Computed values

- Na4Al3Si3O12(OCN) (space group No. 37): r2SCAN formation energy -2.67 eV/atom
- Mg3FeO4 (space group I4/mcm): r2SCAN+U maximum local magnetic moment 3.37 μ_B, magnetisation μ0M 0.00 T, energy of the lowest non-ferromagnetic order relative to the ferromagnetic state -75.2 meV per magnetic atom
- Ti4AlC3 (space group No. 194): r2SCAN shear modulus μ 149 GPa, Young's modulus 352 GPa
- LaHgGa (space group No. 186): r2SCAN ρ 8.95 g cm⁻³, E_hull (compound itself excluded from the hull) 15 meV atom⁻¹, total DOS at the Fermi energy 0.07 per eV per atom
- WZ indium monoarsenide: HSE06 calculated energy band gap 0.47 eV; vs experiment: InAs (wurtzite, P63mc): band gap 0.44 eV (nanostructure, 300 K, polarized photocurrent spectroscopy)
- HfFe3B2 (space group No. 191): r2SCAN magnetisation μ_0M computed with the r²SCAN functional 0.79 T, magnetic anisotropy field μ₀H_K calculated self-consistently with r²SCAN 3.7 T, theoretical limit of the maximum energy product (self-consistent r2SCAN) 126 kJ/m³, self-consistent magnetic hardness factor κ at the r2SCAN level 1.52
- Rh2FeGe (space group No. 139): r2SCAN cell volume per atom 13.5 Å^3/atom
- P (elemental phosphorus) (space group No. 12): r2SCAN+D4 bulk modulus K 8 GPa; vs experiment: P (A17 orthorhombic, Cmce): bulk modulus 29.8 GPa (300 K, high-pressure powder XRD in diamond anvil cell)
- Ca2AsI (space group R-3m): r2SCAN+rVV10 bulk modulus K 36 GPa
- Sr2ZnReO6 (space group I4/m), (101) surface: r2SCAN surface energy σ 0.91 J m⁻²
- Sr3Zr2O7 (space group Ccce): G0W0 from r2SCAN (with r2SCAN's spin-orbit coupling added) calculated min. direct gap (G0W0, incl. SOC) 6.12 eV, calculated ΔEg (direct minus fundamental, SOC-corrected G0W0) 0.04 eV
- KGaH4 (space group Pnma): r2SCAN reaction energy for H2 evolution 0.31 eV per molecule, mass of H2 liberated in step 1 per unit mass of starting material 1.79 %
- CoPt3O6 (space group Cmmm): HSE06 (remark: the magnetic order is undecided) maximum local magnetic moment 2.68 μ_B, magnetisation μ0M 0.00 T, energy of the lowest non-ferromagnetic order relative to the ferromagnetic state 0.0 meV per magnetic atom
- cubic antiperovskite Ca3BiN: HSE06 calculated energy band gap 1.05 eV
- Sr3CrS5 (space group No. 193): r2SCAN cell volume per atom 22.1 Å^3/atom
- Cs3OCl (space group No. 62): r2SCAN cell volume per atom 34.8 Å^3/atom; vs experiment: volume 34.30 Å³/atom (diffraction)